Calculations on AgBaNaSe4Sn (I-4) with PET-MAD-S 1.6 (machine-learned potential) (remark: without LO-TO splitting) yield a top zone-centre optical mode of 229 cm-1. With PET-MAD-S 1.6 (machine-learned potential), we obtain for the (100) surface plane of Cd2S5Zn3 (C2) (thickness t = 4.4 Å) a surface energy γ of 0.79 J m⁻². Calculations on a neutral Te-on-Ge antisite (Te_Ge) in CoGeTe (Pbca) (24-atom supercell, referenced to the pure elements) with r2SCAN meta-GGA yield a formation energy E_f of 0.94 eV. Calculations on Ru replacing Ir (Ru_Ir) in GeIrPd (P4/nmm) (sublattice concentration 1/8) with DFT (PBEsol) yield a substitution energy E_sub of 0.43 eV. Calculations on B5P2AsBiSb (P1) with PBEsol+D3(BJ) yield a harmonic average of the effective mass of holes over crystal directions of 0.353 mₑ and an excess enthalpy over a mechanical mixture of P1 B5P2AsSb2 and P1 B5P2AsBi2 of 0.098 meV per atom. With HSE03, we obtain for an ultrathin sheet of CrMn3Te8 (R-3m) (number of layers: 1) a largest single-site spin moment (m_max) of 3.900 μ_B. Calculations on BaRhPtIn2 (P4/nmm) with r2SCAN meta-GGA yield a lattice parameter along the a axis of 4.692 Å and a c-axis lattice parameter of 10.89 Å. Calculations on SnS2 (I41/amd) with DD-RSH-CAM yield a calculated largest energy gap near the Fermi level of 2.293 eV and a calculated E_LUMO − E_HOMO of 2.293 eV. As measured, SnS2 (P-3m1) has an optical gap of 2.29 eV (300 K, piezoreflectance). Calculations on N replacing O (N_O) in IrLaO6Sb (P312) (sublattice concentration 1/18) with SCAN+rVV10 yield a mean density of states in a window of roughly ±0.4 eV centred on E_F of 0.206 states/eV per atom, a spin polarization near the Fermi level of -36.64 %, a net spin magnetization integrated over the cell of 2 μ_B and a largest single-site spin moment (m_max) of 0.645 μ_B. Calculations on P replacing O (P_O) (site 2 of 2) in O6Ta2V (P42/mnm) (sublattice concentration 1/24) with r2SCAN meta-GGA (remark: not the ground state) yield a lattice parameter along the a axis of 4.785 Å, a c-axis lattice parameter of 9.234 Å, an average distance from the dopant site to its 3 nearest neighbors of 2.361 Å and a change in average atomic volume of 1.940 %. With r2SCAN0, we obtain for Cl replacing Br (Cl_Br) in Br2CoF2K2 (C2/m) (x_Cl = 12.5%) a calculated largest energy gap near the Fermi level of 6.144 eV, a calculated E_LUMO − E_HOMO of 6.144 eV, a net spin magnetization integrated over the cell of 12 μ_B and a largest single-site spin moment (m_max) of 2.767 μ_B. With HISS, we obtain for the (110) surface plane of Fe4GaZn (C2/m) (thickness t = 14.0 Å) a mean density of states in a window of roughly ±0.2 eV centred on E_F of 0.191 states/eV per atom. Calculations on Sn replacing B (Sn_B) in BCuS2 (I-42d) (sublattice concentration 1/8) with AM05 (remark: doubtful: it includes the strain energy of another functional's geometry) yield a substitution energy E_sub of 2.61 eV. With r2SCAN meta-GGA, we obtain for the (10-10) surface plane of AlGdNi (P-62m) (thickness t = 17.7 Å) a mean density of states in a window of roughly ±0.2 eV centred on E_F of 0.676 states/eV per atom, a spin polarization near the Fermi level of 19.88 % and a largest single-site spin moment (m_max) of 7.292 μ_B. Calculations on Zn substituting for Ni in O1-NiO2 (P-3m1) (16.7% Zn) with LDA (VWN)+U yield a net spin magnetization integrated over the cell of 2 μ_B and a largest single-site spin moment (m_max) of 0.253 μ_B. Calculations on Cu replacing Ni (Cu_Ni) (site 1 of 8) in Co4Fe3MnNi8 (Pmm2) (x_Cu = 6.25%) with DFT (PBEsol) yield a mean density of states in a window of roughly ±0.4 eV centred on E_F of 0.951 states/eV per atom, a spin polarization near the Fermi level of -23.80 %, a net spin magnetization integrated over the cell of 43.5 μ_B and a largest single-site spin moment (m_max) of 3.069 μ_B. Calculations on a neutral Sn monovacancy (V_Sn) (site 1 of 3) in GeO8Sn3 (Cm) (36 atoms/cell) with HSE06 hybrid DFT yield a calculated largest energy gap near the Fermi level of 1.044 eV, a calculated E_LUMO − E_HOMO of 0.686 eV, a net spin magnetization integrated over the cell of 4 μ_B and a largest single-site spin moment (m_max) of 0.764 μ_B. With DFT (PBEsol), we obtain for V substituting for Mg in MgGeP2 (I-42d) (1 in 8) a substitution energy E_sub of 1.57 eV. With HSE06 hybrid DFT, we obtain for the (010) surface plane of Ga2NiSc (Cmcm) (thickness t = 14.2 Å) a mean density of states in a window of roughly ±0.2 eV centred on E_F of 0.397 states/eV per atom. With DD-r2SCANH, we obtain for Cd3Mg2S4Te (I-4m2) a calculated largest energy gap near the Fermi level of 2.352 eV and a calculated E_LUMO − E_HOMO of 2.352 eV. With HSE06 hybrid DFT, we obtain for the (10-10) surface of La3Rh2In3 (P-62m) (19.8 Å film) a calculated E_g of 0.00 eV. With WC, we obtain for the (11-20) surface plane of CoNi2Ru (P-6m2) (thickness t = 3.8 Å) (remark: doubtful: it includes the strain energy of another functional's geometry) a surface energy γ of 3.13 J m⁻². With r2SCAN meta-GGA, we obtain for a neutral In vacancy in InAu2Bi (Pmmn) (32-atom cell) a mean density of states in a window of roughly ±0.4 eV centred on E_F of 0.380 states/eV per atom. With HSE12, we obtain for the (11-20) surface plane of AuCsF6 (R-3m) (thickness t = 16.1 Å) an E_vac − E_VBM of 10.97 eV. Calculations on the (001) surface plane of Rh2Ta (I41/amd) (thickness t = 17.9 Å) with r2SCAN meta-GGA yield a mean NN distance of 2.681 Å, a distance between the top and bottom atomic planes of the slab of 15.93 Å and a minimum atomic pair distance r_min of 2.646 Å. Calculations on Au replacing Zn (Au_Zn) in Ga2SSe3Zn (P1) (sublattice concentration 1/5) with PBEsol+D3(BJ) (remark: doubtful: it includes the strain energy of another functional's geometry) yield a substitution energy E_sub of 2.50 eV. Calculations on In2Ni4Sr (I4/mcm) with DFT (PBEsol) yield a cell volume per atom of 16.9 Å³/atom. With HSE06 hybrid DFT, we obtain for a neutral Pt monovacancy (V_Pt) (8-fold site) in La2PPd2Pt6 (Cm) (33-atom supercell, referenced to the pure elements) (remark: doubtful: it includes the strain energy of another functional's geometry) a formation energy E_f of 2.26 eV. With r2SCAN meta-GGA, we obtain for a neutral Al monovacancy (V_Al) in AlMn3Sc2 (R-3m) (24 atoms/cell) a mean density of states in a window of roughly ±0.4 eV centred on E_F of 0.890 states/eV per atom. With HISS+SOC, we obtain for Ag3Al4CuPt2Rh2Ti4 (I-42m) a mean density of states in a window of roughly ±0.4 eV centred on E_F of 0.412 states/eV per atom. With HSE06 hybrid DFT, we obtain for C3LaSe3Y5 (Cm) a calculated E_g of 0.44 eV. Calculations on BaAs3 (P21/c) with r2SCAN+D3(BJ)-ATM yield a cell volume per atom of 28.6 Å³/atom.